Calculations on a sheet of W2MoS3Se3 (Cm) (1 layer) with vdW-DF-cx (remark: doubtful) yield a valence band maximum below the vacuum level of 5.57 eV.
With LAK, we obtain for As_Si (next to 4 Sn) in trigonal ordered Sn0.5Ge0.25Si0.25 (P3m1, No. 156) (1 in 8) (remark: doubtful: it includes the strain energy of another functional's geometry) an energy of substitution of 0.02 eV.
With r2SCAN+rVV10, we obtain for a neutral Cu interstitial in TaMoSe4 (P-6m2) (24-atom cell) (remark: doubtful) an electronic density of states near the Fermi level (within about 0.4 eV) of 0.228 states/eV per atom.
With PBEsol, we obtain for rhombohedral HfSi2N4 (R3m, No. 160) (remark: doubtful) a ΔEf of -1.13 eV per atom.
Calculations on neutral V_O (next to 1 Hf and 2 Zr) in monoclinic ordered Hf0.5Zr0.25Ti0.25O2 (Pm, No. 6) (24-atom cell, from the pure elements) with PBEsol yield a defect formation energy of 5.83 eV.
Calculations on orthorhombic ordered NbAs0.5P0.5 (Imm2, No. 44) with PET-OMAD-S (machine-learned potential) yield a shear modulus (VRH average) of 84.78 GPa and a polycrystalline Young's modulus (Hill) of 217.4 GPa.
With SCAN, we obtain for monoclinic Co3NiSiGe (Pm, No. 6) (remark: doubtful: it includes the strain energy of another functional's geometry) a ΔEf of -0.30 eV per atom.
With PBE, we obtain for monoclinic Ga5N2P2As (Cm, No. 8) an electronic density of states near the Fermi level (within about 0.4 eV) of 0.063 states/eV per atom.
Calculations on a neutral Mg vacancy (next to 3 S and 1 Se) in Mg2SSe (R3m) (32-atom cell) with PBEsol yield a M_tot per cell of 2 Bohr magnetons and a max. atomic spin moment ms of 0.304 Bohr magnetons.
With optB86b-vdW, we obtain for 2H-WSe2 a mean atomic volume of 20.6 Å^3/atom. When WSe2 (P63/mmc) is measured, the volume is 20.15 Å³/atom (diffraction).
Calculations on the (010) surface of Ge2STe (Cm) (8.1 Å film) with PBE yield a mean distance to the closest neighbouring atom of 2.527 Å, a film thickness measured between the outermost atomic centers of 6.375 Å and a minimum interatomic distance of 2.387 Å.
Calculations on TaNbAl6 (C2/m) with PBEsol yield an electronic density of states near the Fermi level (within about 0.4 eV) of 0.168 states/eV per atom.
Calculations on RuCoGeSi (P21) with SevenNet-l3i5 (machine-learned potential) (remark: without LO-TO splitting) yield a highest optical phonon frequency at Γ of 392 cm-1.
Calculations on a (0 1 0)-oriented monoclinic GeSi2N4 surface (P21/m, No. 11) (7.4 Å film) with r²SCAN yield an electron affinity of 4.66 eV.
Calculations on a (11-20)-oriented wurtzite CdTe surface (P63mc, No. 186) (9.2 Å film) with SCAN (remark: doubtful: it includes the strain energy of another functional's geometry) yield an E_surf of 0.24 J m-2.
With LDA, we obtain for orthorhombic WMo2 (Fmmm, No. 69) an electronic density of states near the Fermi level (within about 0.2 eV) of 0.609 states/eV per atom and a mean carrier speed at the Fermi energy of 7.128 10⁵ m/s.
Calculations on cubic Cu4OSe (P-43m, No. 215) with PBEsol yield an average electron effective mass of 0.51 m_0.
Calculations on Ga_Si in rhombohedral ZnSiO3 (R32, No. 155) (12.5% Ga) with PBE (remark: doubtful) yield a M_tot per cell of 0.218 Bohr magnetons and a max. atomic spin moment ms of 0.019 Bohr magnetons.
Calculations on Hf_Zr in NiAs-type ZrTe (1 in 18) with PBEsol yield an energy of substitution of 0.52 eV.
With PBE, we obtain for a neutral Hg-on-Cd antisite (site 1 of 2) in Cd2HgZnTe4 (I-4) (40-atom cell, from the pure elements) a defect formation energy of 0.60 eV.
Calculations on Zn6Al3GaO12 (Pm) with SevenNet-l3i5 (machine-learned potential) yield a shear modulus (VRH average) of 49.16 GPa, a polycrystalline Young's modulus (Hill) of 134.1 GPa, an ω_max(Γ) of the simulation cell of 734.9 cm-1 and an excess enthalpy over a mechanical mixture of R3m Zn3Ga2O6 and R3m Zn3Al2O6 of 15.08 meV/atom.
Calculations on orthorhombic ordered Na0.75Li0.25CuO (Imm2, No. 44) with PBEsol+U (remark: doubtful: it includes the strain energy of another functional's geometry) yield an excess enthalpy over a mechanical mixture of I4/mmm LiCuO and I4/mmm NaCuO of 32.71 meV/atom.
With HSE06@PBE, we obtain for a (1 0 0)-oriented orthorhombic PbSn3O8 surface (Cmmm, No. 65) (10.2 Å film) a calculated smallest direct gap of 1.691 eV.
With MACE-MPA-0 (machine-learned potential), we obtain for orthorhombic IrPtGe2 (Pmn21, No. 31) a bulk modulus K of 164 GPa.
With PW91, we obtain for a two-dimensional crystal of trigonal Ge2SbBiS5 (P3m1, No. 156) (2 layers) a calculated smallest direct gap of 0.544 eV.
Calculations on ZrSn2Se6 (C2/m) with rev-vdW-DF2 yield a mean atomic volume of 26.2 Å^3/atom.
Calculations on I_Te (site 2 of 2) in rhombohedral ordered GeTe0.5Se0.5 (R3m, No. 160) (1 in 8) with PET-OMat-S (machine-learned potential) yield an energy of substitution of 0.26 eV.
With SCAN, we obtain for B_C (site 1 of 2) in rhombohedral ordered Sn0.25Si0.75C (R3m, No. 160) (under -0.5% of biaxial strain in the (111) plane (on the ordered crystal's own axes), 1 in 16) (remark: doubtful: the moment doesn't fit the electron count, so bands are partly filled on this k-mesh) a M_tot per cell of 0.717 Bohr magnetons and a max. atomic spin moment ms of 0.146 Bohr magnetons.
Calculations on a two-dimensional crystal of MoSe2 with LDA yield a valence band maximum below the vacuum level of 5.57 eV.
Calculations on a (0 1 0)-oriented orthorhombic Ga2AlAs3 surface (Imm2, No. 44) (12.2 Å film) with PBE yield a valence band maximum below the vacuum level of 5.10 eV.
Calculations on a sheet of Mo3S5Se (Cm) (1 layer) with HSE06@PBE (remark: doubtful) yield a valence band maximum below the vacuum level of 6.09 eV.
With revPBE, we obtain for B substituting for Si (site 3 of 5) in PbSi5C6 (P3m1) (1 in 15) (remark: doubtful) a M_tot per cell of 0.174 Bohr magnetons and a max. atomic spin moment ms of 0.017 Bohr magnetons.